Relaxed structures from a DFT study of Sr on Ta's site in LiTaO3 (R3c)

They can include metastable forms and reference structures, such as a clean host or a free molecule. Learned potentials proposed many of the starting structures, and made any amorphous part.

A periodic cell (Li16O48SrTa15, charge +2, net moment 1 μB), relaxed in HSE06 with forces of up to 0.30 eV/Å left:
80
Lattice="5.1374 -8.8982 0 -5.1374 -8.8982 0 -5.1374 -2.9661 -9.201" pbc="T T T"
Li -2.712 -16.352 -9.124
Li -5.172 -11.907 -9.106
Li -0.096 -11.689 -9.02
Ta -5.312 -6.098 -8.643
Ta -2.633 -10.396 -8.528
Ta -5.184 -14.833 -8.449
Ta -7.742 -10.403 -8.406
O -1.675 -11.708 -7.677
O -4.247 -19.374 -7.619
O -1.738 -15.078 -7.585
O -4.519 -13.279 -7.557
O -1.997 -8.797 -7.623
O -4.178 -16.13 -7.455
O -6.804 -15.046 -7.486
O -4.244 -10.577 -7.526
O -7.102 -8.846 -7.466
O -4.253 -7.281 -7.529
O -6.686 -11.689 -7.442
Li -5.209 -17.755 -7.238
O -4.584 -4.589 -7.231
Li -2.645 -13.335 -7.147
Li -5.228 -8.992 -6.83
Li -2.458 -4.38 -6.682
Ta -2.766 -7.44 -6.328
Ta -5.078 -11.882 -6.177
Ta -2.598 -16.337 -6.142
O -5.169 -5.018 -6.139
Sr -0.176 -11.544 -5.803
O -3.31 -12.085 -5.294
O -0.944 -9.385 -5.292
O -1.016 -7.95 -5.25
O -3.094 -14.708 -5.202
O -5.955 -13.212 -5.162
O -5.707 -10.373 -5.176
O -3.65 -8.717 -5.24
O -6.096 -7.654 -5.184
O -3.017 -5.968 -5.181
O -3.574 -17.6 -5.104
O -3.168 -3.21 -5.149
Li -7.604 -10.409 -4.588
Li -2.744 -10.281 -4.476
Li -0.001 -5.891 -4.501
Li -4.943 -6.137 -4.43
Ta -5.18 -8.903 -3.867
Ta -2.518 -4.379 -3.877
Ta -2.733 -13.328 -3.785
Ta 0.118 -8.848 -3.637
O -1.852 -11.759 -3.082
O -1.508 -14.542 -3.005
O 0.961 -13.574 -2.96
O -1.447 -5.835 -2.958
O -1.655 -18.05 -2.905
O 0.992 -10.33 -2.938
O -4.07 -10.184 -2.927
O -4.509 -7.367 -2.936
O 0.761 -7.249 -2.933
O -4.253 -13.434 -2.82
O -1.859 -2.943 -2.776
O -1.541 -9.04 -2.746
Li -5.122 -11.757 -2.345
Li -2.588 -7.365 -2.31
Li -2.47 -16.253 -2.244
Li -0.027 -11.93 -2.185
Ta 0.042 -14.824 -1.593
Ta -2.59 -10.358 -1.531
Ta 2.573 -10.407 -1.534
Ta -0.08 -6.021 -1.55
O -1.058 -16.084 -0.703
O 1.862 -8.832 -0.712
O -3.469 -6.164 -0.65
O 1.603 -6.091 -0.673
O -0.59 -13.289 -0.623
O -3.635 -11.695 -0.603
O 1.557 -11.678 -0.573
O -0.958 -10.646 -0.602
O -0.998 -7.293 -0.577
O -0.778 -4.452 -0.619
O -3.215 -8.907 -0.536
O -0.925 -1.65 -0.524
Li -2.533 -13.406 -0.094

A periodic cell (Li16O48SrTa15, charge +1), relaxed in HSE06 with forces of up to 0.24 eV/Å left:
80
Lattice="5.1374 -8.8982 0 -5.1374 -8.8982 0 -5.1374 -2.9661 -9.201" pbc="T T T"
Li -2.563 -7.43 -9.091
Li -0.019 -11.954 -8.944
Ta -7.766 -10.418 -8.515
Ta -2.469 -10.368 -8.458
Ta -5.077 -5.975 -8.529
Ta -5.139 -14.84 -8.42
O -4.369 -4.498 -7.712
O -1.62 -15.124 -7.615
O -1.683 -11.764 -7.592
O -6.624 -11.657 -7.605
O -4.158 -19.381 -7.544
O -6.785 -15.018 -7.485
O -4.194 -10.493 -7.485
O -6.961 -8.891 -7.543
O -1.924 -8.833 -7.471
O -4.09 -7.265 -7.517
O -4.119 -16.107 -7.426
O -4.534 -13.31 -7.41
Li -2.548 -13.421 -7.131
Li -7.67 -13.312 -7.118
Li -5.037 -8.817 -6.856
Li -0.046 -8.992 -6.775
Ta -2.457 -16.484 -6.331
Ta -5.039 -11.696 -6.302
Ta -2.56 -7.356 -6.125
Sr 0.047 -12.051 -5.931
O -2.787 -14.621 -5.316
O -1.554 -13.838 -5.301
O -6.512 -12.901 -5.299
O -2.652 -3.288 -5.323
O -3.536 -17.54 -5.197
O -5.741 -10.297 -5.206
O -0.767 -10.051 -5.158
O -3.552 -8.686 -5.168
O -6.033 -7.672 -5.233
O -0.943 -7.471 -5.151
O -3.288 -5.855 -5.159
O -3.587 -12.085 -5.135
Li -2.572 -10.304 -4.574
Li -2.457 -19.164 -4.471
Li -5.172 -6.116 -4.502
Li -0.112 -6.049 -4.266
Ta -5.119 -8.902 -3.862
Ta -0.038 -8.92 -3.89
Ta -2.685 -13.266 -3.68
Ta -2.653 -4.547 -3.679
O -4.38 -13.553 -2.994
O 0.741 -13.465 -2.993
O -1.847 -11.768 -2.96
O 1.032 -10.238 -2.972
O -1.631 -18.045 -2.919
O -4.099 -10.2 -2.918
O -4.566 -7.309 -2.921
O 0.663 -7.281 -2.947
O -1.6 -5.844 -2.903
O -1.696 -14.598 -2.757
O -1.608 -9.07 -2.791
O -2.001 -3.024 -2.782
Li 2.516 -7.436 -2.291
Li -2.573 -7.438 -2.234
Li -0.08 -2.978 -2.202
Li 0.005 -11.775 -2.129
Ta -2.571 -10.356 -1.559
Ta -0.038 -14.83 -1.533
Ta 2.554 -10.34 -1.544
Ta 0.043 -6.016 -1.517
O -3.548 -11.776 -0.729
O -1.006 -7.283 -0.654
O -3.48 -6.09 -0.668
O -0.62 -4.434 -0.685
O -0.969 -16.156 -0.578
O 1.522 -11.639 -0.563
O -0.959 -10.613 -0.568
O -3.243 -8.857 -0.606
O 1.893 -8.817 -0.634
O 1.666 -6.128 -0.597
O -0.951 -1.716 -0.636
O -0.613 -13.304 -0.544
Li -0.053 -8.9 -0.076
Li -2.496 -4.365 -0.09

A periodic cell (Li16O48SrTa15, charge -2, net moment 1 μB), relaxed in HSE06:
80
Lattice="5.1374 -8.8982 0 -5.1374 -8.8982 0 -5.1374 -2.9661 -9.201" pbc="T T T"
Li -5.135 -11.847 -9.172
Li -2.581 -7.46 -9.176
Li -0.032 -11.879 -8.979
Ta -5.138 -14.836 -8.469
Ta -7.731 -10.402 -8.465
Ta -2.59 -10.384 -8.484
Ta -5.095 -5.951 -8.502
O -1.72 -11.779 -7.696
O -4.36 -4.499 -7.686
O -4.209 -19.34 -7.636
O -1.641 -15.088 -7.577
O -4.133 -16.134 -7.502
O -6.777 -15.022 -7.532
O -4.486 -13.299 -7.531
O -6.685 -11.694 -7.498
O -4.226 -10.585 -7.515
O -7.033 -8.86 -7.515
O -1.942 -8.83 -7.526
O -4.122 -7.276 -7.528
Li -2.549 -13.374 -6.948
Li -5.095 -8.91 -6.911
Li -0.04 -8.942 -6.835
Li -2.595 -4.404 -6.842
Ta -2.529 -16.357 -6.232
Ta -5.115 -11.906 -6.163
Ta -2.537 -7.388 -6.169
Sr -0.052 -11.926 -6.006
O -1.302 -13.738 -5.254
O -3.564 -17.594 -5.228
O -3.169 -14.797 -5.206
O -5.997 -13.246 -5.179
O -3.453 -12.064 -5.212
O -5.718 -10.355 -5.197
O -0.854 -9.985 -5.156
O -3.565 -8.684 -5.196
O -6.06 -7.678 -5.223
O -0.929 -7.465 -5.193
O -3.225 -5.859 -5.249
O -3.087 -3.13 -5.157
Li -2.528 -19.228 -4.564
Li -2.62 -10.336 -4.586
Li -5.088 -6.06 -4.546
Li -0.012 -5.933 -4.451
Ta -5.129 -8.917 -3.89
Ta -0.043 -8.904 -3.893
Ta -2.567 -4.386 -3.901
Ta -2.616 -13.338 -3.783
O 0.878 -13.538 -2.994
O -1.846 -11.802 -2.981
O 1.007 -10.22 -2.957
O 0.654 -7.296 -2.959
O -1.629 -18.027 -2.939
O -4.265 -13.525 -2.929
O -4.089 -10.206 -2.935
O -4.531 -7.353 -2.939
O -1.553 -5.783 -2.918
O -1.644 -14.634 -2.78
O -1.619 -9.038 -2.788
O -1.902 -2.96 -2.794
Li -2.561 -7.352 -2.25
Li 0.041 -11.853 -2.221
Li 2.504 -7.407 -2.227
Li -0.008 -2.985 -2.195
Ta 0.004 -14.837 -1.576
Ta -2.555 -10.352 -1.572
Ta 2.576 -10.372 -1.579
Ta -0.041 -5.978 -1.6
O -3.554 -11.747 -0.715
O 1.894 -8.816 -0.704
O -3.46 -6.126 -0.677
O -0.625 -4.415 -0.659
O -0.984 -16.12 -0.614
O -0.597 -13.289 -0.61
O 1.549 -11.67 -0.614
O -0.932 -10.602 -0.605
O -3.215 -8.879 -0.594
O -1.009 -7.27 -0.624
O 1.622 -6.143 -0.646
O -0.939 -1.686 -0.624
Li -2.519 -4.426 -0.038

A periodic cell (Li16O48SrTa15, charge -3), relaxed in HSE06:
80
Lattice="5.1374 -8.8982 0 -5.1374 -8.8982 0 -5.1374 -2.9661 -9.201" pbc="T T T"
Li -5.156 -11.825 -9.196
Li -2.587 -7.458 -9.195
Li -7.654 -7.416 -9.193
Li 0.003 -11.864 -9.003
Ta -5.138 -14.834 -8.477
Ta -7.701 -10.36 -8.483
Ta -2.59 -10.391 -8.48
Ta -5.116 -5.947 -8.482
O -4.205 -19.31 -7.695
O -1.724 -11.783 -7.687
O -4.339 -4.502 -7.694
O -4.144 -16.153 -7.527
O -1.647 -15.066 -7.521
O -6.777 -15.027 -7.53
O -4.485 -13.305 -7.535
O -6.678 -11.691 -7.517
O -4.23 -10.577 -7.521
O -7.046 -8.84 -7.524
O -1.944 -8.831 -7.526
O -4.133 -7.275 -7.518
Li -2.512 -13.362 -6.854
Li -5.138 -8.899 -6.919
Li -0.037 -8.943 -6.852
Li -2.58 -4.398 -6.849
Ta -2.605 -16.301 -6.168
Ta -5.125 -11.908 -6.17
Ta -2.538 -7.39 -6.167
Sr 0.006 -11.869 -6.045
O -3.582 -17.656 -5.237
O -3.332 -14.871 -5.194
O -6.001 -13.247 -5.192
O -3.466 -12.073 -5.235
O -5.72 -10.348 -5.206
O -0.887 -9.987 -5.153
O -3.577 -8.681 -5.198
O -6.099 -7.66 -5.202
O -0.939 -7.475 -5.188
O -3.218 -5.86 -5.242
O -1.178 -13.582 -5.149
O -3.059 -3.127 -5.147
Li -2.629 -10.362 -4.558
Li -7.652 -10.328 -4.562
Li -5.109 -6 -4.566
Li 0.003 -5.931 -4.457
Ta -2.52 -13.379 -3.891
Ta -5.139 -8.902 -3.897
Ta -0.046 -8.924 -3.892
Ta -2.564 -4.392 -3.889
O 0.905 -13.533 -2.96
O -1.899 -11.809 -2.958
O 0.998 -10.246 -2.952
O -1.637 -18.032 -2.937
O -4.237 -13.569 -2.936
O -4.112 -10.198 -2.934
O -4.521 -7.355 -2.942
O 0.646 -7.343 -2.934
O -1.544 -5.784 -2.932
O -1.625 -14.678 -2.783
O -1.624 -9.053 -2.791
O -1.882 -2.963 -2.787
Li 0.001 -11.867 -2.25
Li -2.535 -7.356 -2.224
Li 2.503 -7.416 -2.221
Li 0.039 -3.022 -2.223
Ta -0.004 -14.843 -1.58
Ta -2.569 -10.374 -1.579
Ta 2.579 -10.385 -1.577
Ta 0.002 -5.934 -1.637
O -3.572 -11.748 -0.702
O 1.896 -8.824 -0.703
O -3.451 -6.119 -0.701
O -0.977 -16.134 -0.606
O -0.608 -13.295 -0.614
O 1.555 -11.68 -0.607
O -0.934 -10.611 -0.608
O -3.205 -8.879 -0.61
O -1.004 -7.243 -0.646
O 1.636 -6.148 -0.643
O -0.627 -4.408 -0.645
O -0.949 -1.679 -0.603

A periodic cell (Li16O48SrTa15, charge -2, net moment 1 μB), relaxed in HSE06 with forces of up to 0.12 eV/Å left:
80
Lattice="5.1374 -8.8982 0 -5.1374 -8.8982 0 -5.1374 -2.9661 -9.201" pbc="T T T"
Li -5.159 -11.834 -9.183
Li -7.684 -7.42 -9.167
Li 0.009 -11.825 -8.984
Ta -5.142 -14.83 -8.469
Ta -7.69 -10.364 -8.489
Ta -2.603 -10.408 -8.499
Ta -5.134 -5.901 -8.462
O -4.198 -19.316 -7.704
O -1.709 -11.766 -7.68
O -1.961 -8.823 -7.58
O -4.366 -4.478 -7.636
O -4.135 -16.152 -7.528
O -1.647 -15.057 -7.504
O -6.769 -15.044 -7.509
O -4.479 -13.305 -7.539
O -6.675 -11.694 -7.518
O -4.233 -10.584 -7.529
O -7.051 -8.84 -7.518
O -4.153 -7.271 -7.511
Li -5.157 -17.803 -6.943
Li -5.164 -8.926 -6.91
Li -2.511 -13.346 -6.849
Li -2.58 -4.397 -6.834
Ta -2.608 -16.312 -6.164
Ta -5.125 -11.911 -6.172
Ta -2.615 -7.435 -6.225
Sr -0.013 -11.788 -6.007
O -0.975 -9.806 -5.256
O -3.589 -17.676 -5.226
O -3.332 -14.879 -5.18
O -1.167 -13.556 -5.159
O -5.994 -13.263 -5.198
O -3.461 -12.069 -5.243
O -5.728 -10.36 -5.201
O -3.613 -8.706 -5.222
O -6.105 -7.658 -5.196
O -0.951 -7.643 -5.199
O -3.171 -5.907 -5.233
O -3.07 -3.163 -5.153
Li -7.642 -10.355 -4.584
Li -5.104 -5.991 -4.568
Li -2.701 -10.358 -4.542
Li 0.001 -5.929 -4.469
Ta -2.513 -13.382 -3.902
Ta -5.158 -8.901 -3.889
Ta -2.548 -4.409 -3.891
Ta 0.037 -8.859 -3.785
O 0.924 -13.554 -2.965
O -1.888 -11.783 -2.992
O 0.984 -10.291 -2.98
O -1.504 -5.816 -2.956
O -1.654 -18.042 -2.937
O -4.23 -13.563 -2.92
O -4.102 -10.189 -2.934
O -4.52 -7.364 -2.946
O 0.703 -7.347 -2.922
O -1.611 -14.663 -2.791
O -1.575 -9.055 -2.789
O -1.872 -2.97 -2.789
Li -0.003 -11.903 -2.226
Li -2.528 -7.364 -2.232
Li 2.562 -7.396 -2.192
Li 0.055 -3.001 -2.248
Ta 0.01 -14.846 -1.581
Ta -2.567 -10.384 -1.578
Ta 2.594 -10.409 -1.57
Ta -0.012 -5.871 -1.6
O -3.574 -11.735 -0.678
O 1.89 -8.837 -0.716
O -3.44 -6.122 -0.704
O 1.63 -6.14 -0.653
O -0.986 -16.138 -0.626
O -0.595 -13.294 -0.621
O 1.561 -11.685 -0.609
O -0.932 -10.622 -0.606
O -3.186 -8.879 -0.621
O -0.987 -7.234 -0.65
O -0.65 -4.387 -0.622
O -0.941 -1.669 -0.591
Li 2.573 -4.5 -0.03

A periodic cell (Li16O48SrTa15, charge -1, net moment 2 μB), relaxed in HSE06:
80
Lattice="5.1374 -8.8982 0 -5.1374 -8.8982 0 -5.1374 -2.9661 -9.201" pbc="T T T"
Li -5.146 -11.851 -9.156
Li -0.031 -11.838 -8.968
Ta -5.143 -14.835 -8.456
Ta -7.723 -10.401 -8.463
Ta -2.607 -10.401 -8.506
Ta -5.114 -5.906 -8.485
O -1.712 -11.768 -7.693
O -4.211 -19.34 -7.646
O -1.641 -15.081 -7.56
O -1.965 -8.825 -7.585
O -4.386 -4.484 -7.623
O -4.132 -16.135 -7.492
O -6.77 -15.041 -7.506
O -4.482 -13.302 -7.53
O -6.684 -11.696 -7.5
O -4.235 -10.593 -7.526
O -7.04 -8.858 -7.506
O -4.149 -7.281 -7.52
Li -2.546 -13.366 -6.931
Li -5.132 -8.944 -6.903
Li -0.031 -8.901 -6.932
Li -2.592 -4.399 -6.823
Ta -2.534 -16.36 -6.218
Ta -5.114 -11.908 -6.161
Ta -2.626 -7.433 -6.234
Sr -0.072 -11.833 -5.98
O -1.269 -13.706 -5.258
O -0.924 -9.79 -5.261
O -3.559 -17.606 -5.202
O -3.16 -14.788 -5.202
O -5.993 -13.259 -5.186
O -3.446 -12.055 -5.218
O -5.729 -10.365 -5.193
O -3.602 -8.712 -5.219
O -6.066 -7.672 -5.21
O -0.947 -7.638 -5.202
O -3.175 -5.909 -5.237
O -3.107 -3.163 -5.164
Li -7.646 -10.359 -4.58
Li -2.673 -10.32 -4.551
Li -5.08 -6.051 -4.534
Li 0.001 -5.925 -4.451
Ta -5.15 -8.919 -3.881
Ta -2.554 -4.399 -3.905
Ta -2.613 -13.337 -3.79
Ta 0.044 -8.843 -3.785
O 0.898 -13.562 -2.995
O -1.832 -11.779 -3.019
O 0.987 -10.272 -2.983
O 0.699 -7.292 -2.956
O -1.648 -18.043 -2.939
O -4.258 -13.52 -2.919
O -4.081 -10.198 -2.931
O -4.53 -7.365 -2.939
O -1.514 -5.812 -2.947
O -1.629 -14.618 -2.787
O -1.573 -9.047 -2.784
O -1.895 -2.97 -2.796
Li -2.553 -7.357 -2.262
Li 0.034 -11.896 -2.199
Li 2.559 -7.386 -2.202
Li 0.008 -2.968 -2.219
Ta 0.016 -14.842 -1.573
Ta -2.555 -10.362 -1.565
Ta 2.588 -10.398 -1.57
Ta -0.057 -5.92 -1.565
O -3.558 -11.739 -0.693
O 1.882 -8.831 -0.722
O -3.449 -6.13 -0.679
O 1.617 -6.14 -0.666
O -0.995 -16.128 -0.634
O -0.585 -13.291 -0.614
O 1.555 -11.677 -0.61
O -0.933 -10.616 -0.599
O -3.199 -8.882 -0.597
O -1 -7.26 -0.627
O -0.651 -4.398 -0.639
O -0.932 -1.676 -0.609
Li 2.579 -4.51 -0.027
Li -2.543 -4.429 -0.01

A periodic cell (Li16O48SrTa15, net moment 1 μB), relaxed in HSE06 with forces of up to 0.20 eV/Å left:
80
Lattice="5.1374 -8.8982 0 -5.1374 -8.8982 0 -5.1374 -2.9661 -9.201" pbc="T T T"
Li -5.154 -11.859 -9.167
Li -2.558 -7.449 -9.112
Li -0.048 -11.927 -8.944
Ta -7.77 -10.453 -8.487
Ta -5.068 -5.97 -8.525
Ta -5.141 -14.834 -8.434
Ta -2.551 -10.38 -8.449
O -1.689 -11.778 -7.65
O -4.377 -4.507 -7.683
O -4.187 -19.373 -7.561
O -1.624 -15.131 -7.623
O -6.783 -15.024 -7.506
O -4.5 -13.308 -7.469
O -6.668 -11.695 -7.534
O -4.211 -10.587 -7.472
O -6.963 -8.916 -7.528
O -1.94 -8.839 -7.488
O -4.103 -7.283 -7.53
O -4.115 -16.108 -7.445
Li -2.559 -13.422 -7.153
Li -7.711 -13.322 -6.895
Li -5.021 -8.897 -6.866
Li -0.06 -8.983 -6.792
Ta -2.453 -16.486 -6.342
Ta -5.115 -11.831 -6.184
Ta -2.557 -7.366 -6.145
Sr -0.063 -12.032 -5.945
O -2.8 -14.635 -5.309
O -1.561 -13.863 -5.32
O -2.95 -3.13 -5.254
O -3.546 -17.522 -5.204
O -6.176 -13.149 -5.18
O -5.732 -10.328 -5.186
O -0.79 -10.019 -5.154
O -3.559 -8.686 -5.18
O -6.032 -7.679 -5.235
O -0.947 -7.464 -5.164
O -3.27 -5.846 -5.216
O -3.521 -12.069 -5.137
Li -2.593 -10.294 -4.585
Li -2.497 -19.18 -4.498
Li -5.132 -6.102 -4.504
Li -0.169 -5.937 -4.345
Ta -5.121 -8.903 -3.867
Ta -0.039 -8.895 -3.892
Ta -2.575 -4.476 -3.782
Ta -2.669 -13.254 -3.682
O 0.816 -13.478 -3.032
O -1.823 -11.763 -2.951
O 1.029 -10.21 -2.969
O 0.656 -7.254 -2.967
O -1.625 -18.024 -2.921
O -4.333 -13.526 -2.947
O -4.087 -10.195 -2.92
O -4.547 -7.317 -2.929
O -1.596 -5.813 -2.897
O -1.666 -14.593 -2.779
O -1.611 -9.046 -2.786
O -1.959 -2.987 -2.786
Li 2.516 -7.412 -2.263
Li 0.049 -11.804 -2.161
Li -2.578 -7.396 -2.24
Li -0.06 -2.966 -2.189
Ta -2.552 -10.346 -1.558
Ta 2.564 -10.343 -1.558
Ta -0.02 -14.833 -1.544
Ta 0.006 -6.016 -1.532
O -3.542 -11.761 -0.723
O 1.892 -8.809 -0.663
O -3.474 -6.11 -0.659
O -0.623 -4.429 -0.685
O -0.989 -16.118 -0.592
O -0.596 -13.287 -0.579
O 1.534 -11.645 -0.59
O -0.944 -10.595 -0.572
O -3.249 -8.867 -0.595
O -1.008 -7.292 -0.629
O 1.641 -6.134 -0.606
O -0.945 -1.704 -0.63
Li -2.504 -4.376 -0.124

A periodic cell (Li16O48SrTa15, charge +3, net moment 2 μB), relaxed in HSE06 with forces of up to 0.35 eV/Å left:
80
Lattice="5.1374 -8.8982 0 -5.1374 -8.8982 0 -5.1374 -2.9661 -9.201" pbc="T T T"
Li -2.721 -16.361 -9.114
Li -5.173 -11.926 -9.122
Li -0.077 -11.694 -9.074
Ta -5.311 -6.109 -8.656
Ta -5.176 -14.831 -8.453
Ta -2.622 -10.403 -8.521
Ta -7.741 -10.392 -8.421
O -4.254 -19.368 -7.651
O -1.68 -11.721 -7.671
O -1.716 -15.076 -7.571
O -1.991 -8.818 -7.606
O -4.17 -16.12 -7.457
O -6.809 -15.074 -7.507
O -4.545 -13.282 -7.533
O -4.251 -10.583 -7.525
O -7.111 -8.838 -7.475
O -4.254 -7.286 -7.524
O -6.721 -11.692 -7.432
Li -5.196 -17.733 -7.264
Li -2.645 -13.361 -7.167
O -4.665 -4.615 -7.161
Li -5.243 -8.968 -6.839
Li -7.582 -13.364 -6.75
Ta -2.765 -7.452 -6.326
Ta -5.089 -11.841 -6.19
Ta -2.591 -16.33 -6.144
O -0.048 -13.879 -6.014
Sr -0.18 -11.498 -5.86
O -3.363 -12.079 -5.27
O -0.937 -9.366 -5.289
O -3.107 -14.7 -5.198
O -6.048 -13.171 -5.154
O -5.728 -10.358 -5.179
O -3.643 -8.729 -5.235
O -1.014 -7.925 -5.236
O -6.093 -7.655 -5.185
O -3.005 -5.956 -5.192
O -3.087 -3.168 -5.2
O -3.57 -17.581 -5.098
Li -5.089 -14.798 -4.591
Li -7.593 -10.309 -4.483
Li -4.979 -6.131 -4.462
Li -2.746 -10.294 -4.445
Ta -5.161 -8.896 -3.871
Ta -2.748 -13.326 -3.779
Ta -2.448 -4.504 -3.779
Ta 0.122 -8.844 -3.635
O -1.865 -11.759 -3.075
O -1.514 -14.542 -2.998
O 0.959 -13.534 -3.027
O 1.006 -10.347 -2.977
O -1.65 -18.074 -2.918
O -4.068 -10.179 -2.921
O -4.512 -7.352 -2.946
O 0.766 -7.24 -2.921
O -1.471 -5.888 -2.931
O -4.275 -13.445 -2.821
O -1.877 -2.984 -2.779
O -1.526 -9.047 -2.739
Li -5.131 -11.741 -2.381
Li -2.445 -16.283 -2.283
Li -2.612 -7.426 -2.253
Li -0.041 -11.916 -2.201
Ta 0.024 -14.823 -1.602
Ta -2.583 -10.363 -1.531
Ta 2.574 -10.41 -1.531
Ta -0.027 -6.034 -1.513
O -1.054 -16.083 -0.701
O 1.869 -8.831 -0.717
O -3.468 -6.158 -0.682
O -0.577 -13.285 -0.637
O -3.626 -11.685 -0.573
O 1.565 -11.672 -0.563
O -0.951 -10.643 -0.602
O -3.209 -8.893 -0.557
O -0.971 -7.301 -0.565
O 1.621 -6.067 -0.638
O -0.789 -4.468 -0.621
O -0.923 -1.654 -0.537
Li -2.512 -13.368 -0.072

A periodic cell (Li16O48SrTa15, charge +3), relaxed in DD-RSH-CAM with forces of up to 0.11 eV/Å left:
80
Lattice="5.1374 -8.8982 0 -5.1374 -8.8982 0 -5.1374 -2.9661 -9.201" pbc="T T T"
Li -5.158 -11.885 -9.099
Li -0.128 -11.68 -9.008
Ta -5.024 -6.046 -8.816
Ta -5.154 -14.812 -8.454
Ta -2.66 -10.385 -8.53
Ta -7.746 -10.372 -8.397
O -1.685 -11.688 -7.715
O -4.24 -19.367 -7.614
O -4.541 -13.249 -7.561
O -1.999 -8.806 -7.622
O -4.039 -16.045 -7.45
O -6.73 -15.094 -7.461
O -4.247 -10.579 -7.512
O -7.124 -8.785 -7.462
O -4.224 -7.282 -7.536
O -6.701 -11.653 -7.412
O -4.707 -4.693 -7.269
Li -5.213 -17.737 -7.248
O -1.44 -14.778 -7.234
Li -2.697 -13.193 -7.111
Li -5.23 -8.957 -6.872
Li -2.546 -4.388 -6.67
O -0.531 -14.113 -6.39
Ta -2.763 -7.451 -6.328
Ta -5.119 -11.882 -6.179
Ta -2.634 -16.383 -6.054
Sr -0.21 -11.624 -5.869
O -3.333 -12.14 -5.3
O -0.986 -8.005 -5.271
O -0.934 -9.436 -5.246
O -3.639 -8.705 -5.231
O -6.099 -7.678 -5.167
O -3.044 -5.962 -5.206
O -3.22 -3.242 -5.156
O -3.561 -17.638 -5.056
O -3.125 -14.771 -5.115
O -5.978 -13.193 -5.138
O -5.682 -10.39 -5.131
Li -7.588 -10.485 -4.544
Li -2.78 -10.327 -4.548
Li -4.95 -6.149 -4.484
Li -0.034 -5.872 -4.475
Ta -5.165 -8.899 -3.86
Ta -2.554 -4.397 -3.889
Ta -2.756 -13.329 -3.761
Ta 0.131 -8.855 -3.629
O -1.858 -11.754 -3.104
O -1.522 -14.517 -2.968
O 0.945 -13.588 -2.965
O -1.619 -18.066 -2.884
O 0.987 -10.303 -2.881
O -4.044 -10.174 -2.915
O -4.515 -7.358 -2.94
O 0.71 -7.253 -2.907
O -1.459 -5.798 -2.928
O -4.271 -13.413 -2.792
O -1.921 -2.933 -2.811
Li -5.187 -11.725 -2.656
O -1.544 -8.999 -2.727
Li -2.603 -7.294 -2.315
Li -2.487 -16.252 -2.221
Li -0.031 -11.958 -2.208
Ta 0.031 -14.838 -1.605
Ta -2.504 -10.271 -1.6
Ta 2.591 -10.406 -1.519
Ta -0.102 -5.99 -1.524
O -1.08 -16.056 -0.704
O 1.88 -8.83 -0.715
O -3.474 -6.209 -0.668
O 1.584 -6.085 -0.67
O -0.509 -13.295 -0.596
O -3.494 -11.752 -0.62
O -0.93 -10.666 -0.617
O -1.006 -7.263 -0.555
O -0.877 -1.697 -0.565
O 1.627 -11.665 -0.516
O -3.174 -8.944 -0.496
O -0.792 -4.44 -0.514
Li -2.4 -13.503 -0.095
Li 2.395 -13.441 -0.036

A periodic cell (Li16O48SrTa15, charge +2, net moment 1 μB), relaxed in DD-RSH-CAM with forces of up to 0.16 eV/Å left:
80
Lattice="5.1374 -8.8982 0 -5.1374 -8.8982 0 -5.1374 -2.9661 -9.201" pbc="T T T"
Li -2.716 -16.353 -9.131
Li -5.171 -11.91 -9.109
Li -0.108 -11.67 -9.034
Ta -5.301 -6.097 -8.648
Ta -5.181 -14.834 -8.455
Ta -2.638 -10.392 -8.533
Ta -7.735 -10.396 -8.416
O -1.679 -11.698 -7.696
O -4.239 -19.365 -7.648
O -1.708 -15.088 -7.575
O -4.534 -13.28 -7.556
O -2.006 -8.81 -7.615
O -4.162 -16.113 -7.46
O -6.78 -15.071 -7.479
O -4.236 -10.59 -7.526
O -7.117 -8.848 -7.461
O -4.242 -7.27 -7.526
O -6.689 -11.671 -7.434
Li -5.205 -17.741 -7.254
Li -2.649 -13.333 -7.186
O -4.609 -4.617 -7.209
Li -5.232 -8.997 -6.834
Li -2.459 -4.375 -6.672
Ta -2.765 -7.442 -6.33
Ta -5.08 -11.883 -6.18
Ta -2.596 -16.329 -6.142
O -5.162 -5.007 -6.103
Sr -0.159 -11.519 -5.857
O -3.335 -12.096 -5.283
O -0.943 -9.394 -5.275
O -3.078 -14.712 -5.191
O -5.965 -13.196 -5.16
O -5.695 -10.377 -5.176
O -3.652 -8.702 -5.237
O -1.023 -7.972 -5.249
O -6.107 -7.674 -5.182
O -2.999 -5.973 -5.183
O -3.58 -17.574 -5.1
O -3.176 -3.213 -5.134
Li -7.596 -10.415 -4.591
Li -2.759 -10.284 -4.477
Li -0.013 -5.857 -4.485
Li -4.935 -6.158 -4.428
Ta -5.178 -8.909 -3.874
Ta -2.522 -4.382 -3.875
Ta -2.737 -13.325 -3.783
Ta 0.121 -8.846 -3.638
O -1.874 -11.766 -3.068
O -1.51 -14.524 -2.994
O 0.968 -13.59 -2.963
O -1.636 -18.071 -2.902
O 0.998 -10.31 -2.93
O -4.065 -10.167 -2.927
O -4.533 -7.367 -2.942
O 0.743 -7.257 -2.921
O -1.444 -5.819 -2.949
O -4.249 -13.447 -2.82
O -1.875 -2.953 -2.773
O -1.525 -9.053 -2.738
Li -5.127 -11.759 -2.369
Li -2.59 -7.365 -2.327
Li -2.47 -16.259 -2.236
Li -0.032 -11.929 -2.186
Ta 0.043 -14.822 -1.599
Ta -2.592 -10.356 -1.535
Ta 2.575 -10.409 -1.538
Ta -0.081 -6.018 -1.55
O -1.062 -16.065 -0.703
O 1.882 -8.836 -0.714
O -3.475 -6.173 -0.663
O 1.59 -6.101 -0.667
O -0.569 -13.297 -0.618
O -3.641 -11.675 -0.593
O 1.556 -11.659 -0.567
O -0.972 -10.663 -0.598
O -0.999 -7.279 -0.575
O -0.764 -4.462 -0.605
O -3.194 -8.907 -0.539
O -0.939 -1.669 -0.519
Li -2.526 -13.421 -0.1
